| compound | symmetry | system | method | remark | result | experiment |
|---|---|---|---|---|---|---|
| Mo6CoAg | Pm-3, no. 200 | - | EAM (force field) | - | volume per atom 16 Å^3/atom | - |
| Zn2HfSnO6 | R3, no. 146 | - | PBEsol | - | effective mass of electrons 0.29 m_e | - |
| ferric niobate | Cmmm, no. 65 | non-spin-polarized | PW91 | doubtful | density of states within about 0.4 eV of the Fermi energy 0.738 states/eV per atom | - |
| SiGe | Pmma, no. 51 | - | PW91 | without LO-TO splitting | highest Γ-point phonon frequency 465 cm^-1 | Si0.5Ge0.5 (diamond-type random alloy, Fd-3m): highest zone-centre phonon = 490 cm⁻¹ (film, 300 K, Raman scattering) |
| Ti3VC2N2 | Cm, no. 8 | - | PET-MAD-S 1.6 (machine-learned potential) | - | lowest optical phonon frequency at Γ (imaginary shown as negative) 187.2 cm^-1 | - |
| LaLuO3 | P3m1 | -0.75% biaxial strain in the (0001) plane | PW91 | - | volume per atom 15 Å^3/atom | - |
| VWS4 | P-6m2, no. 187 | - | MACE-MPA-0 (machine-learned potential) | doubtful: it includes the strain energy of another functional's geometry | E_form -0.8 eV atom⁻¹ | - |
| WTe2 | - | sheet, +3% biaxial strain in its plane | MACE-MPA-0 (machine-learned potential) | - | strain energy 27.26 meV per atom; average in-plane stress (tensile positive) 3.672 N/m | - |